First-principles data

According to HSE06 hybrid DFT, Mn₄Ti₆ZrHf (No. 139) (remark: doubtful: the average over energy may be far from the value at the Fermi level itself, and can even change the other way) has an electronic DOS in a window of about ±0.4 eV centered on the Fermi energy of 0.606 states/eV per atom.

At the HSE06 hybrid DFT level, Hf₂NbCr₃N₆ (No. 156) (at p = 10 GPa) shows an electronic DOS in a window of about ±0.4 eV centered on the Fermi energy of 0.163 states/eV per atom, a degree of spin polarisation around EF of -36.83 % and a maximum local spin moment of 2.640 Bohr magnetons.

According to HSE06 hybrid DFT, TaHf₃S₅Te₃ (No. 156) has an electronic DOS in a window of about ±0.4 eV centered on the Fermi energy of 0.258 states/eV per atom.

According to optB88-vdW, Co₆TiGe₆ (No. 191) has an electronic DOS in a window of about ±0.4 eV centered on the Fermi energy of 0.762 states/eV per atom.

At the BEEF-vdW level, Cr₄V₃ (No. 148) shows an electronic DOS in a window of about ±0.4 eV centered on the Fermi energy of 0.942 states/eV per atom.

At the rev-vdW-DF2 level, Zn₄Sn₄Te₃Se₅ (No. 35) shows an electronic DOS in a window of about ±0.4 eV centered on the Fermi energy of 0.137 states/eV per atom.

When BaMn2Ge2 (I4/mmm) is measured, the ordered moment is 3.6 μB (for Mn, 2 K, neutron diffraction). According to vdW-DF2, BaMn2Ge2 (I4/mmm) (spins alternating (001) planes) has an electronic DOS in a window of about ±0.4 eV centered on the Fermi energy of 0.777 states/eV per atom, a maximum local spin moment of 2.388 Bohr magnetons and an energy referenced to the solution from a ferromagnetic initial guess of -6.41 meV per Mn atom.

According to DFT (PBEsol), Cu₂Rh₆Ca₃Ba (No. 160) (uniaxial strain ε = -2.4% along [0001]) has an electronic DOS in a window of about ±0.4 eV centered on the Fermi energy of 0.915 states/eV per atom, a total energy per atom referenced to zero strain of 4.418 meV per atom and a σ (uniaxial, tension positive) of -3.480 GPa.

According to DFT (PBEsol), Ta2Nb2MoP5 (P-6m2) (-2.25% uniaxial strain along [11-20], other dimensions held) has an electronic DOS in a window of about ±0.4 eV centered on the Fermi energy of 0.290 states/eV per atom, a total energy per atom referenced to zero strain of 8.316 meV per atom and a σ (uniaxial, tension positive) of -7.606 GPa.

According to r2SCAN meta-GGA, HfCrAl6 (P4/mmm) (spins 120° spiral) has an electronic DOS in a window of about ±0.4 eV centered on the Fermi energy of 0.369 states/eV per atom and a maximum local spin moment of 2.515 Bohr magnetons.

At the MGGAC level, IrTiSi (No. 62) (uniaxial strain ε = -0.5% along [001]) shows an electronic DOS in a window of about ±0.4 eV centered on the Fermi energy of 0.592 states/eV per atom.

At the DFT (PBEsol) level, MnNi5Ga6 (Immm) (remark: not the ground state) shows an electronic DOS in a window of about ±0.4 eV centered on the Fermi energy of 0.553 states/eV per atom, a degree of spin polarisation around EF of -3.25 % and a maximum local spin moment of 1.780 Bohr magnetons.

At the r2SCAN meta-GGA level, Al₅Re₃ (No. 65) (fixed Mn₃Al₅ cell) shows an electronic DOS in a window of about ±0.4 eV centered on the Fermi energy of 0.676 states/eV per atom.

Experiment gives FePd3 (Pm-3m) an ordered moment of 3 μB (for Fe, neutron diffraction). At the DFT (PBEsol) level, FePd3 (P4/mmm) shows an electronic DOS in a window of about ±0.4 eV centered on the Fermi energy of 1.046 states/eV per atom, a maximum local spin moment of 3.263 Bohr magnetons, a MAE per atom (> 0 for easy axis) of 0.009 meV per atom, a Ku of 0.108 MJ/m³ and an orbital moment m_orb of the most strongly magnetic element of 0.068 Bohr magnetons.

At the r2SCAN+rVV10 level, In3B4N4P3 (R3m) shows an electronic DOS in a window of about ±0.4 eV centered on the Fermi energy of 0.118 states/eV per atom.

At the r2SCAN meta-GGA level, SnCo₆TeSe (No. 107) (nonmagnetic calculation) shows an electronic DOS in a window of about ±0.4 eV centered on the Fermi energy of 1.165 states/eV per atom and a relative energy (reference: run with ferromagnetic initial moments) of 156.9 meV per Co atom.

According to DFT-LDA, Ir₂MnTa (No. 47) (remark: not the ground state) has an electronic DOS in a window of about ±0.4 eV centered on the Fermi energy of 0.876 states/eV per atom and a maximum local spin moment of 1.925 Bohr magnetons.

At the BEEF-vdW level, In₆AgAuNi₄ (No. 10) shows an electronic DOS in a window of about ±0.4 eV centered on the Fermi energy of 0.505 states/eV per atom.

At the r2SCAN meta-GGA level, Sc₃As₂Se (No. 194) (uniaxially strained by +3% along [0001], zero transverse strain) shows an electronic DOS in a window of about ±0.4 eV centered on the Fermi energy of 0.342 states/eV per atom, a total energy per atom referenced to zero strain of 8.940 meV per atom and a σ (uniaxial, tension positive) of 4.608 GPa.

According to AM05, AlAg₃F₈ (No. 21) (uniaxial strain ε = +1% along [100]) has an electronic DOS in a window of about ±0.4 eV centered on the Fermi energy of 0.533 states/eV per atom.

According to HSE06 hybrid DFT, Sr₂Mg₂SiSn (No. 11) (fixed Sr₂Mg₂SiGe cell) has an electronic DOS in a window of about ±0.4 eV centered on the Fermi energy of 0.081 states/eV per atom.

According to DFT (PBEsol), Ta₃Cd₂O₈ (No. 12) (fixed Mg₂Ta₃O₈ cell) has an electronic DOS in a window of about ±0.4 eV centered on the Fermi energy of 0.295 states/eV per atom.

At the r2SCAN meta-GGA level, AgFe2SbTe4 (Aem2) (+1.2% biaxial strain in the (001) plane) (remark: doubtful: it relaxed to a cell whose proportions differ from the given one's by over 8%) shows an electronic DOS in a window of about ±0.4 eV centered on the Fermi energy of 0.403 states/eV per atom, a degree of spin polarisation around EF of -2.41 %, a maximum local spin moment of 3.290 Bohr magnetons, a total energy per atom referenced to zero strain of 0.932 meV per atom and a mean in-plane stress (negative in compression) of 0.337 GPa.

According to r2SCAN-L, PbGa₂Ir₄Sr₄Ge (No. 107) has an electronic DOS in a window of about ±0.4 eV centered on the Fermi energy of 0.494 states/eV per atom.

At the DFT (PBEsol) level, ZnNiCoO₄ (No. 74) (at p = 10 GPa) shows an electronic DOS in a window of about ±0.4 eV centered on the Fermi energy of 0.328 states/eV per atom, a degree of spin polarisation around EF of 69.66 % and a maximum local spin moment of 0.778 Bohr magnetons.

According to DFT-LDA, IrTi₂WO₈ (No. 35) (uniaxial strain ε = -0.75% along [001]) has an electronic DOS in a window of about ±0.4 eV centered on the Fermi energy of 0.222 states/eV per atom.

According to r2SCAN+D3(BJ)-ATM, ordered Zr₀.₅Ti₀.₅N (No. 5) has an electronic DOS in a window of about ±0.4 eV centered on the Fermi energy of 0.400 states/eV per atom.

At the DFT-LDA level, Pt₂Nb₂Se₅Te₃ (No. 156) shows an electronic DOS in a window of about ±0.4 eV centered on the Fermi energy of 0.510 states/eV per atom.

At the DFT-LDA level, Bi₄ScSe₇ (No. 164) shows an electronic DOS in a window of about ±0.4 eV centered on the Fermi energy of 0.479 states/eV per atom.

At the DFT (PBEsol) level, Ti5CuNi2 (P4/mmm) shows an electronic DOS in a window of about ±0.4 eV centered on the Fermi energy of 1.496 states/eV per atom, a maximum phonon frequency at Γ (simulation cell) of 280.4 cm^-1 and a relative energy vs. I4/mmm ordering of -1.213 meV per atom.

At the r2SCAN meta-GGA level, CaAuZn (Pnma) shows an electronic DOS in a window of about ±0.4 eV centered on the Fermi energy of 0.507 states/eV per atom.

According to DFT (PBEsol), Fe₂WNb₃ (No. 123) (antiferromagnetic order between adjacent (110) planes) has an electronic DOS in a window of about ±0.4 eV centered on the Fermi energy of 0.990 states/eV per atom, a maximum local spin moment of 0.775 Bohr magnetons and an E − EFM (reference started ferromagnetic) of 36.24 meV per Fe atom.